Relaxed structures from a DFT study of Si on O's site in ZnInGaO4 (R3m)

They can include metastable forms and reference structures, such as a clean host or a free molecule. Learned potentials proposed many of the starting structures, and made any amorphous part.

A periodic cell (Ga9In9O35SiZn9, charge +6), relaxed in r2SCAN with forces of up to 0.18 eV/Å left:
63
Lattice="-4.966 -8.6013 0 4.966 -8.6013 0 -1.6553 -4.7785 8.5883" pbc="T T T"
Zn 2.835 -5.464 0.001
Zn 1.617 -2.919 0.01
Zn -2.864 -5.487 0.099
Si -4.897 -8.859 0.202
O -1.652 -12.345 0.57
O 1.701 -12.293 0.584
O -0.123 -9.617 0.61
O -1.61 -6.789 0.621
O 1.573 -6.715 0.555
O -0.01 -3.875 0.614
O 3.736 -9.662 0.766
O -3.506 -9.539 0.756
O 0.009 -15.951 0.868
O 1.625 -8.655 2.319
O -1.651 -14.348 2.355
O 1.651 -14.326 2.354
Ga 1.605 -12.454 2.548
O -3.292 -11.564 2.524
Ga 3.115 -9.677 2.535
Ga 1.65 -6.73 2.546
Ga 0.025 -3.92 2.545
Ga -0.003 -15.124 2.622
Ga -1.634 -12.47 2.58
O -0.005 -11.51 2.584
Ga -0.009 -9.609 2.573
O -1.643 -8.637 2.649
Ga -1.652 -6.719 2.61
O -0.004 -5.796 2.584
O 3.28 -11.541 2.696
Ga -3.1 -9.751 2.696
O -1.54 -18.006 4.336
O 0.034 -15.398 4.429
O -3.259 -15.359 4.46
O -4.937 -12.496 4.533
O -1.659 -12.505 4.517
O 1.635 -12.545 4.544
O -3.442 -9.605 4.502
O 0.094 -9.606 4.534
O -1.69 -6.637 4.567
In 3.313 -11.397 4.998
In 0.046 -5.809 5.543
In -1.656 -14.387 5.582
In -3.307 -11.548 5.627
In -0.018 -11.532 5.57
In -1.634 -8.628 5.551
In 1.666 -8.593 5.607
In 0.01 -17.208 5.667
In 1.639 -14.385 5.666
O -1.645 -16.291 6.615
O -3.352 -13.452 6.649
O -1.677 -10.529 6.6
O -3.288 -7.682 6.637
O 0.008 -13.449 6.676
O -5.078 -10.576 6.739
O 1.802 -10.586 6.664
O -0.007 -7.661 6.655
O -1.636 -4.836 7.168
Zn -1.662 -19.954 7.631
Zn -3.233 -7.7 8.548
Zn -1.656 -16.24 8.565
Zn -3.331 -13.41 8.577
Zn -0.281 -13.331 8.579
Zn -1.704 -10.537 8.564

A periodic cell (Ga9In9O35SiZn9, charge +5, atomic moments summing to 0.6 μB), relaxed in r2SCAN with forces of up to 0.18 eV/Å left:
63
Lattice="-4.966 -8.6013 0 4.966 -8.6013 0 -1.6553 -4.7785 8.5883" pbc="T T T"
Zn -0.008 -11.457 0.01
Zn -1.676 -8.661 0.008
Zn 1.494 -8.608 0.024
Zn 1.602 -2.912 0.012
Zn -2.868 -5.52 0.128
Zn 2.847 -5.485 0.051
Si 0.043 -0.236 0.1
O -1.671 -12.343 0.578
O 1.701 -12.315 0.586
O -0.083 -9.598 0.614
O 3.661 -9.605 0.631
O -3.542 -9.543 0.635
O -1.593 -6.808 0.627
O 1.585 -6.747 0.58
O -0.013 -3.896 0.614
O 0.003 -15.917 0.758
O -1.631 -14.351 2.366
O 1.638 -14.347 2.355
O 1.68 -8.682 2.361
Ga 1.611 -12.449 2.538
O -3.308 -11.514 2.524
Ga 3.298 -9.578 2.547
Ga 0.035 -3.916 2.544
Ga -0.002 -15.228 2.615
Ga -1.65 -12.444 2.59
O -0.006 -11.511 2.569
Ga -0.011 -9.607 2.572
O -1.7 -8.672 2.619
Ga 1.667 -6.752 2.563
Ga -1.655 -6.749 2.607
O 0.003 -5.806 2.597
O 3.302 -11.495 2.674
Ga -3.294 -9.655 2.702
O -1.569 -18.019 4.426
O -3.252 -15.356 4.476
O 0.026 -15.388 4.46
O -4.929 -12.501 4.534
O -1.665 -12.505 4.524
O 1.626 -12.55 4.521
O 0.077 -9.6 4.528
O -3.415 -9.617 4.58
O -1.691 -6.654 4.56
In 3.304 -11.42 4.967
In 0.043 -5.813 5.543
In -1.651 -14.386 5.604
In -3.299 -11.546 5.646
In -0.021 -11.528 5.574
In -1.639 -8.643 5.56
In 1.661 -8.597 5.616
In 0.011 -17.206 5.702
In 1.64 -14.391 5.656
O -1.652 -16.283 6.648
O -1.655 -10.544 6.626
O -3.352 -13.454 6.657
O 0.021 -13.441 6.677
O 1.755 -10.575 6.67
O -3.279 -7.674 6.656
O -0.014 -7.665 6.651
O -5.046 -10.57 6.76
O -1.648 -4.808 7.061
Zn -1.67 -19.882 7.579
Zn -1.681 -10.568 8.581
Zn -3.236 -7.703 8.572

A periodic cell (Ga9In9O35SiZn9, charge +2), relaxed in r2SCAN with forces of up to 0.14 eV/Å left:
63
Lattice="-4.966 -8.6013 0 4.966 -8.6013 0 -1.6553 -4.7785 8.5883" pbc="T T T"
Zn -4.891 -8.505 0.01
Zn 0.022 -5.672 0.03
Zn 3.238 -6.004 0.068
Zn 1.389 -2.769 0.074
O 1.598 -12.105 0.421
O 0.052 -15.18 0.544
O 0.193 -9.651 0.467
O -3.256 -9.515 0.521
O 3.306 -9.391 0.507
O -1.644 -6.647 0.535
O 1.57 -6.855 0.574
O -0.163 -3.78 0.612
O -2.292 -12.795 0.692
O -0.089 -11.538 2.293
O 0.07 -17.117 2.442
O 1.744 -14.178 2.402
O -1.566 -8.571 2.388
Ga 0.095 -15.203 2.503
Ga -1.758 -12.457 2.501
O 3.28 -11.344 2.535
Ga -0.027 -9.641 2.482
Ga -3.256 -9.489 2.525
Ga 3.371 -9.455 2.464
Ga 1.655 -6.697 2.49
Ga -1.581 -6.627 2.497
O 0.068 -5.668 2.487
O -1.63 -14.403 2.627
Ga 1.641 -12.303 2.582
O -3.354 -11.371 2.565
Ga -0.026 -3.751 2.571
O 1.623 -8.648 2.692
O 0.169 -15.169 4.44
O -0.09 -9.759 4.428
O -1.535 -6.663 4.442
O -1.483 -17.992 4.497
O -3.268 -15.274 4.494
O -4.944 -12.371 4.513
O -1.616 -12.364 4.451
O 1.697 -12.306 4.514
O -3.22 -9.462 4.462
In 1.582 -8.694 5.022
In -1.605 -14.263 5.341
In 1.808 -14.255 5.525
In -3.261 -11.395 5.539
In 0.184 -17.073 5.556
In 3.394 -11.346 5.584
In -1.546 -8.594 5.551
In 0.077 -5.692 5.607
In 0.03 -11.571 5.809
O -3.193 -13.353 6.582
O -4.89 -10.363 6.623
O 1.749 -10.276 6.644
O 0.186 -7.696 6.623
O -3.067 -7.543 6.581
O -1.566 -4.687 6.624
O -1.638 -10.453 6.652
O -0.665 -15.462 6.86
Zn -3.074 -17.057 7.655
Zn 0.128 -13.298 8.104
Si -1.256 -15.928 8.33
Zn 1.718 -16.063 8.517
Zn -3.268 -13.317 8.544
Zn 0.054 -19.001 8.587

A periodic cell (Ga9In9O35SiZn9, charge +6), relaxed in r2SCAN with forces of up to 0.22 eV/Å left:
63
Lattice="-4.966 -8.6013 0 4.966 -8.6013 0 -1.6553 -4.7785 8.5883" pbc="T T T"
Zn -4.922 -8.682 0.014
Zn -0.01 -5.754 0.002
Zn 3.313 -5.792 0.019
Zn -0.071 -11.643 0.208
O 0.018 -9.552 0.293
Zn -1.837 -8.566 0.258
Zn 1.915 -8.53 0.259
O -0.012 -15.365 0.541
O -1.703 -12.5 0.565
O -3.329 -9.663 0.6
O 3.392 -9.641 0.622
O -1.612 -6.716 0.602
O 1.649 -6.678 0.57
O 0.048 -3.903 0.625
O 0.18 -11.503 2.233
O 1.67 -14.21 2.284
Ga 0.084 -15.359 2.448
O -1.573 -8.689 2.43
O 1.647 -8.695 2.418
Ga -1.67 -12.391 2.46
O 3.256 -11.562 2.5
Ga 1.584 -6.756 2.486
O 0.022 -17.254 2.563
O -1.642 -14.374 2.558
O -3.324 -11.516 2.582
Ga -3.3 -9.622 2.579
Ga 3.349 -9.624 2.62
Ga -1.643 -6.706 2.569
O -0.006 -5.766 2.619
Ga 0.01 -3.875 2.592
Ga 0.04 -9.609 2.714
Ga 1.685 -12.461 2.913
O 0.155 -15.329 4.425
O -1.517 -12.292 4.385
O 1.632 -6.836 4.448
O -3.254 -9.568 4.501
O -1.727 -6.758 4.473
O -1.645 -18.162 4.577
O -4.908 -12.465 4.599
O 0.033 -9.654 4.557
In -1.621 -14.325 4.703
O 1.59 -12.503 4.735
In 0.058 -17.235 5.512
In -3.264 -11.464 5.526
In -0.017 -5.821 5.493
In 1.658 -8.652 5.619
In -1.64 -8.648 5.592
In 1.694 -14.431 5.692
In -0.003 -11.477 5.746
In 3.36 -11.499 5.723
O -2.922 -13.615 6.636
O -1.68 -10.575 6.647
O 0.021 -7.667 6.599
O -0.235 -13.591 6.742
O -4.919 -10.474 6.695
O 1.684 -10.522 6.678
O -3.35 -7.711 6.697
O -1.604 -4.86 6.652
O -1.554 -15.971 6.839
Si -1.599 -14.355 7.267
Zn -4.94 -10.772 8.581
Zn -0.024 -7.699 8.555
Zn -3.006 -7.594 8.571

A periodic cell (Ga25In25O99SiZn25, charge +6), relaxed in r2SCAN:
175
Lattice="-8.2766 -4.7785 8.5883 0 9.557 8.5883 -8.2766 4.7785 -8.5883" pbc="T T T"
O -8.122 4.805 -6.348
Ga -9.996 3.772 -5.999
Ga -8.235 6.7 -5.835
Ga -6.589 3.832 -5.73
O -9.836 3.876 -4.111
O -8.253 6.633 -4.002
O -6.621 3.847 -3.926
In -13.206 1.892 -3.094
In -9.91 1.911 -3.084
In -3.375 1.873 -3.127
In -11.591 4.787 -3.051
In -8.288 10.522 -3.051
In -6.628 1.893 -2.902
In -4.929 4.786 -2.885
In -6.604 7.648 -2.933
In -9.939 7.651 -2.929
In -8.285 4.782 -2.799
O -11.604 2.867 -2.015
O -8.27 8.633 -1.954
O -8.308 2.829 -1.926
O -4.886 2.836 -1.938
O -9.979 5.731 -1.923
O -6.584 5.748 -1.89
Zn -12.852 0.169 -0.131
Zn -6.627 11.097 -0.083
Zn -11.489 2.937 -0.043
Zn -4.98 2.864 0.041
Zn -8.305 8.549 0.014
Zn -8.276 2.861 0.05
Zn -9.95 5.739 0.055
Zn -6.608 5.737 0.084
Zn -0.212 -0.09 0.237
Zn -1.884 3.019 0.239
Zn -14.616 3.076 0.218
O -9.944 1.888 0.546
O -6.613 1.893 0.537
O -8.285 4.778 0.54
O -6.614 7.677 0.545
O -8.329 10.505 0.547
O -3.32 1.841 0.583
O -13.166 1.915 0.56
O -11.628 4.784 0.563
O -4.92 4.77 0.551
O -9.962 7.657 0.555
O -6.636 11.639 2.255
Ga -8.282 -0.849 2.368
O -13.3 -0.068 2.36
O -1.575 2.819 2.414
O -14.918 2.853 2.405
Ga -11.577 -0.972 2.505
Ga -4.995 -0.974 2.51
O -9.962 0.012 2.5
O -6.61 0.014 2.472
Ga -9.939 1.931 2.51
Ga -6.61 1.93 2.508
O -11.606 2.861 2.514
O -8.275 2.862 2.468
O -4.938 2.86 2.491
Ga -11.592 4.783 2.53
Ga -8.275 4.783 2.511
Ga -4.955 4.779 2.528
O -13.245 5.743 2.54
O -9.939 5.731 2.479
O -6.608 5.736 2.455
O -3.295 5.734 2.513
Ga -13.239 7.645 2.516
Ga -9.93 7.647 2.511
Ga -3.326 7.646 2.507
Ga -6.622 7.653 2.509
O -11.596 8.597 2.527
O -8.273 8.628 2.489
O -4.968 8.633 2.485
Ga -11.595 10.492 2.508
Ga -8.283 10.531 2.519
Ga -4.994 10.536 2.486
O -9.943 11.453 2.538
O -3.347 -0.031 2.599
Ga -13.218 1.881 2.575
Ga -3.32 1.877 2.585
Ga -14.9 4.839 2.584
Ga -1.637 4.819 2.58
O -8.274 -0.806 4.378
O -6.613 1.942 4.448
O -8.268 4.786 4.44
O -9.915 7.645 4.44
O -6.623 7.644 4.438
O -3.344 7.639 4.448
O -8.204 10.575 4.443
O -5.059 10.561 4.422
O -11.545 -0.977 4.513
O -5.059 -0.992 4.519
O -13.273 1.845 4.486
O -9.93 1.94 4.451
O -3.268 1.927 4.496
O -1.651 4.738 4.494
O -14.905 4.752 4.509
O -11.588 4.773 4.466
O -4.965 4.775 4.46
O -13.252 7.651 4.478
O -11.583 10.514 4.462
In -9.917 0.073 5.489
In -6.626 0.081 5.513
In -11.58 2.88 5.53
In -8.271 2.9 5.513
In -4.964 2.884 5.543
In -13.225 5.736 5.522
In -9.921 5.735 5.506
In -6.622 5.737 5.517
In -3.331 5.726 5.532
In -14.855 8.597 5.518
In -11.555 8.588 5.473
In -8.27 8.608 5.482
In -4.997 8.594 5.49
In -1.733 8.57 5.488
O -8.276 6.703 6.544
O -9.93 9.568 6.546
O -9.558 -2.116 6.636
O -11.519 0.945 6.624
O -8.277 0.929 6.589
O -4.983 0.939 6.599
O -13.217 3.838 6.609
O -9.924 3.826 6.574
O -6.625 3.823 6.579
O -3.329 3.842 6.619
O -11.589 6.711 6.555
O -4.965 6.706 6.571
O -1.654 6.728 6.593
O -14.92 6.751 6.641
O -6.612 9.524 6.596
O -13.279 9.581 6.612
O -3.292 9.583 6.567
O -6.867 -2.061 6.709
Si -8.211 -2.827 7.26
Zn -9.916 3.807 8.517
Zn -6.626 3.814 8.521
Zn -1.718 6.616 8.546
Zn -11.574 6.681 8.487
Zn -8.273 6.688 8.467
Zn -4.966 6.687 8.515
Zn -3.396 9.532 8.529
Zn -9.872 9.58 8.487
Zn -6.589 9.553 8.549
Zn -11.586 1.004 8.604
Zn -8.274 1.026 8.551
Zn -4.938 1.03 8.566
Zn -13.211 3.778 8.58
Zn -3.333 3.825 8.581
O -8.266 -2.777 8.878
O -11.559 2.886 9.142
O -8.272 2.894 9.141
O -4.987 2.896 9.149
O -13.2 5.724 9.114
O -9.922 5.741 9.07
O -6.641 5.742 9.082
O -3.346 5.729 9.145
O -11.515 8.57 9.119
O -8.269 8.588 9.072
O -4.971 8.573 9.138
O -9.898 0.072 9.175
O -6.63 0.115 9.18
O -1.774 8.533 9.205
Ga -10.008 5.687 10.954
Ga -6.563 5.694 10.971
Ga -8.276 2.901 11.099
O -9.935 3.814 11.095
O -6.623 3.822 11.117
O -11.604 6.695 11.092
O -8.291 6.703 11.111
O -4.97 6.685 11.111
O -8.273 1.01 11.184
O -10.027 5.677 12.991
O -6.572 5.698 13.022
O -8.279 2.982 13.133
In -8.309 6.739 13.253
O -8.184 5.105 15.466

A periodic cell (Ga9In9O35SiZn9, charge +4), relaxed in r2SCAN with forces of up to 0.20 eV/Å left:
63
Lattice="-4.966 -8.6013 0 4.966 -8.6013 0 -1.6553 -4.7785 8.5883" pbc="T T T"
Zn -1.573 -14.345 0.025
Zn 1.692 -14.149 0.036
Zn -0.024 -5.709 0.037
Zn 1.645 -2.931 0.022
Zn 0.011 -0.106 0.028
Zn 3.132 -11.661 0.067
Zn 0.414 -11.964 0.241
Zn 1.894 -8.561 0.234
Zn -1.869 -8.478 0.223
O 0.009 -9.622 0.314
O 0.068 -15.35 0.53
O -1.528 -12.423 0.527
O 1.689 -6.668 0.532
O 3.359 -9.721 0.605
O -3.317 -9.638 0.595
O -1.688 -6.63 0.587
O -0.052 -3.822 0.593
Ga 0.102 -15.367 2.425
O 1.679 -14.244 2.439
Ga -1.61 -12.365 2.429
O 0.153 -11.463 2.389
O -1.571 -8.651 2.411
O 1.64 -8.675 2.404
O 0.015 -17.27 2.538
O -3.297 -11.531 2.506
Ga 1.602 -6.736 2.454
O 0.001 -5.758 2.527
O -1.624 -14.359 2.554
O 3.265 -11.557 2.618
Ga -3.287 -9.622 2.557
Ga 3.338 -9.63 2.588
Ga -1.646 -6.689 2.567
Ga 0.009 -3.862 2.553
Ga 0.028 -9.587 2.709
Ga 1.673 -12.456 2.918
O 0.157 -15.361 4.409
O -1.552 -12.315 4.406
O 1.6 -6.811 4.41
O -3.229 -9.59 4.473
O -1.677 -6.754 4.485
O -1.661 -18.147 4.559
O -4.889 -12.496 4.563
O 0.029 -9.617 4.572
In -1.617 -14.356 4.724
O 1.576 -12.516 4.761
In 0.061 -17.258 5.503
In -3.267 -11.484 5.541
In -0.001 -5.814 5.535
In -1.637 -8.639 5.626
In 1.672 -8.627 5.643
In 1.694 -14.451 5.69
In -0.012 -11.476 5.744
In 3.369 -11.508 5.703
O -4.898 -10.529 6.627
O 0.033 -7.666 6.635
O -1.633 -15.955 6.67
O -2.981 -13.622 6.693
O -0.302 -13.633 6.743
O -1.675 -10.577 6.664
O 1.687 -10.527 6.671
O -3.341 -7.727 6.66
O -1.612 -4.86 6.652
Si -1.665 -14.433 7.301

A periodic cell (Ga9In9O35SiZn9, charge +6), relaxed in r2SCAN with forces of up to 0.22 eV/Å left:
63
Lattice="-4.966 -8.6013 0 4.966 -8.6013 0 -1.6553 -4.7785 8.5883" pbc="T T T"
Zn 4.93 -8.61 0.034
Zn 1.582 -8.549 0.005
O -1.819 -6.188 0.021
Zn 0.153 -11.516 0.213
Zn 3.382 -11.304 0.185
Zn 0.137 -5.679 0.172
Zn 1.312 -14.466 0.471
O -1.593 -12.383 0.517
O -0.032 -9.584 0.471
O -3.309 -9.51 0.49
O 3.244 -9.457 0.587
O 1.674 -6.684 0.612
O 0.042 -3.737 0.557
O -0.265 -15.368 0.694
O -1.625 -8.368 2.228
O 0.144 -11.499 2.322
O 3.208 -11.474 2.386
Ga -3.249 -9.512 2.378
Ga -0.04 -9.513 2.436
O -0.08 -5.735 2.447
O 1.612 -14.291 2.497
Ga -1.622 -12.374 2.461
Ga 3.225 -9.53 2.517
Ga -0.029 -3.791 2.508
Ga -0.137 -15.271 2.629
O -3.302 -11.464 2.577
O 1.591 -8.566 2.626
Ga 1.623 -6.658 2.569
O -0.033 -17.201 2.677
O -1.719 -14.259 2.682
Ga 1.672 -12.41 2.847
Ga -1.689 -6.604 2.793
O -3.099 -9.496 4.277
O -1.504 -12.268 4.425
O -0.143 -9.641 4.393
O -0.126 -3.815 4.444
O -1.728 -18.174 4.509
O -3.289 -15.271 4.559
O -0.02 -15.236 4.61
O -1.757 -6.619 4.646
O 1.648 -12.422 4.656
In 0.095 -17.262 4.989
In -3.315 -11.482 5.142
In 1.502 -8.645 5.31
In -1.686 -14.149 5.41
In -1.61 -8.555 5.529
In 0.003 -11.426 5.646
In 3.303 -11.442 5.666
In 0.002 -5.679 5.68
In 1.614 -14.299 5.764
O -4.8 -10.348 6.39
O -3.278 -13.247 6.519
O -0.086 -13.35 6.641
O 1.611 -10.409 6.6
O 0.043 -7.66 6.564
O -2.116 -10.258 6.745
O -3.398 -8.067 6.705
O -1.669 -4.734 6.691
Si -3.673 -9.688 7.435
O 0.147 -17.414 8.527
Zn -4.908 -16.22 8.523
Zn -3.304 -13.264 8.493
Zn 1.566 -10.44 8.552

A periodic cell (Ga9In9O35SiZn9, charge +6), relaxed in HSE06 with forces of up to 0.15 eV/Å left:
63
Lattice="-4.966 -8.6013 0 4.966 -8.6013 0 -1.6553 -4.7785 8.5883" pbc="T T T"
Zn -4.923 -8.679 0.013
Zn 3.315 -5.791 0.012
Zn -0.108 -11.605 0.216
O 0.031 -9.546 0.275
Zn -1.8 -8.583 0.269
Zn 1.91 -8.537 0.261
O -0.007 -15.36 0.552
O -1.705 -12.502 0.587
O -3.321 -9.651 0.605
O 3.393 -9.638 0.641
O -1.621 -6.721 0.61
O 1.653 -6.681 0.576
O 0.034 -3.893 0.626
O 0.182 -11.49 2.24
O 1.669 -14.214 2.314
O -1.562 -8.698 2.433
O 1.641 -8.698 2.426
Ga 0.082 -15.354 2.456
Ga -1.679 -12.399 2.475
O 3.261 -11.556 2.545
Ga 1.578 -6.757 2.484
O 0.022 -17.25 2.569
O -1.649 -14.379 2.563
O -3.331 -11.514 2.588
Ga -3.303 -9.62 2.582
Ga 3.349 -9.622 2.633
Ga -1.643 -6.703 2.569
O -0.008 -5.761 2.607
Ga 0.003 -3.873 2.591
Ga 0.043 -9.611 2.75
Ga 1.685 -12.46 2.916
O 0.136 -15.329 4.436
O -1.521 -12.303 4.389
O 1.613 -6.839 4.447
O -3.253 -9.565 4.502
O -1.721 -6.765 4.472
O -1.649 -18.147 4.592
O -4.9 -12.48 4.612
O 0.027 -9.656 4.58
In -1.642 -14.335 4.691
O 1.583 -12.498 4.736
In 0.068 -17.239 5.506
In -3.264 -11.455 5.504
In -0.033 -5.828 5.488
In -1.645 -8.651 5.589
In 1.645 -8.656 5.614
In 1.698 -14.432 5.659
In -0.006 -11.478 5.744
In 3.359 -11.503 5.705
O -2.893 -13.619 6.613
O -1.683 -10.58 6.636
O 0.018 -7.668 6.598
O -1.614 -4.861 6.641
O -0.213 -13.586 6.735
O -4.919 -10.487 6.668
O 1.687 -10.526 6.667
O -3.34 -7.705 6.669
O -1.539 -15.968 6.84
Si -1.574 -14.353 7.246
Zn -4.939 -10.814 8.549
Zn -2.981 -7.561 8.535
Zn -1.668 -10.53 8.587
Zn -0.023 -7.696 8.563

A periodic cell (Ga9In9O35SiZn9, charge +6), relaxed in DD-RSH-CAM with forces of up to 0.20 eV/Å left:
63
Lattice="-4.966 -8.6013 0 4.966 -8.6013 0 -1.6553 -4.7785 8.5883" pbc="T T T"
Zn -4.923 -8.674 0.018
Zn -0.014 -5.753 0.008
Zn 3.312 -5.79 0.013
Zn -0.133 -11.57 0.23
O 0.039 -9.544 0.259
Zn -1.77 -8.595 0.296
Zn 1.896 -8.547 0.283
O -0.005 -15.355 0.563
O -1.704 -12.501 0.601
O -3.317 -9.642 0.613
O -1.633 -6.722 0.622
O 1.656 -6.684 0.588
O 0.027 -3.884 0.628
O 3.398 -9.637 0.655
O 1.667 -14.216 2.348
O 0.181 -11.481 2.259
O -1.553 -8.703 2.434
O 1.636 -8.703 2.431
Ga 0.081 -15.352 2.46
Ga -1.686 -12.401 2.48
Ga 1.572 -6.758 2.483
O 0.024 -17.248 2.571
O -1.654 -14.378 2.574
O 3.265 -11.553 2.577
O -3.334 -11.513 2.585
Ga -3.304 -9.62 2.577
Ga 3.352 -9.621 2.633
Ga -1.642 -6.697 2.567
O -0.011 -5.757 2.592
Ga 0 -3.872 2.587
Ga 0.044 -9.612 2.774
Ga 1.685 -12.455 2.923
O 0.116 -15.326 4.435
O -1.524 -12.317 4.384
O 1.604 -6.841 4.436
O -3.248 -9.565 4.494
O -1.717 -6.769 4.465
O -1.649 -18.135 4.59
O -4.893 -12.491 4.61
O 0.023 -9.658 4.592
In -1.66 -14.342 4.689
O 1.577 -12.496 4.737
In 0.074 -17.241 5.492
In -3.26 -11.454 5.486
In -0.041 -5.834 5.481
In 1.695 -14.432 5.635
In -1.644 -8.653 5.589
In 1.636 -8.66 5.607
In -0.01 -11.482 5.743
In 3.357 -11.505 5.691
O -2.858 -13.63 6.593
O -1.685 -10.584 6.63
O -4.917 -10.497 6.643
O -3.332 -7.701 6.646
O 0.018 -7.667 6.594
O -1.621 -4.862 6.629
O -0.205 -13.59 6.738
O 1.689 -10.529 6.66
O -1.531 -15.955 6.835
Si -1.556 -14.354 7.238
Zn -4.941 -10.837 8.529
Zn -2.969 -7.543 8.514
Zn -0.02 -7.694 8.573

A periodic cell (Ga9In9O35SiZn9, charge +6), relaxed in r2SCAN with forces of up to 0.31 eV/Å left:
63
Lattice="-4.966 -8.6013 0 4.966 -8.6013 0 -1.6553 -4.7785 8.5883" pbc="T T T"
Zn -4.922 -8.676 0.021
Zn 3.309 -5.795 0.018
Zn -0.025 -5.75 0.015
Zn -0.077 -11.625 0.205
O 0.027 -9.557 0.279
Zn -1.798 -8.585 0.279
Zn 1.916 -8.539 0.262
O -0.01 -15.355 0.543
O -1.697 -12.502 0.566
O -3.322 -9.653 0.6
O 3.396 -9.647 0.643
O -1.631 -6.719 0.606
O 1.641 -6.682 0.558
O 0.03 -3.895 0.632
O 0.19 -11.492 2.228
O 1.67 -14.215 2.319
Ga 0.085 -15.348 2.45
O -1.555 -8.699 2.422
O 1.641 -8.705 2.411
O -1.657 -14.379 2.541
Ga -1.67 -12.394 2.464
Ga 1.568 -6.764 2.475
O 0.024 -17.247 2.563
O 3.268 -11.552 2.563
O -3.33 -11.517 2.582
Ga -3.295 -9.617 2.579
Ga 3.35 -9.622 2.631
Ga -1.652 -6.703 2.572
O -0.014 -5.76 2.593
Ga 0 -3.872 2.597
Ga 0.044 -9.619 2.765
Ga 1.687 -12.457 2.914
O 0.136 -15.319 4.428
O -1.506 -12.291 4.382
O 1.595 -6.852 4.436
O -3.244 -9.559 4.492
O -1.725 -6.771 4.474
O -1.654 -18.143 4.585
O -4.897 -12.482 4.608
O 0.026 -9.658 4.594
In -1.659 -14.332 4.668
O 1.585 -12.492 4.743
In 0.07 -17.235 5.5
In -3.258 -11.449 5.505
In -0.035 -5.83 5.505
In -1.645 -8.652 5.606
In 1.643 -8.655 5.64
In 1.698 -14.429 5.669
In 3.359 -11.501 5.693
In -0.004 -11.476 5.774
O -2.892 -13.617 6.582
O 0.02 -7.661 6.628
O -0.2 -13.582 6.738
O -1.692 -10.583 6.663
O -4.917 -10.476 6.667
O 1.702 -10.525 6.685
O -3.353 -7.709 6.686
O -1.61 -4.856 6.658
O -1.537 -15.977 6.811
Si -1.573 -14.355 7.24
Zn -4.944 -10.805 8.536
Zn -2.99 -7.571 8.54
Zn -0.028 -7.698 8.579
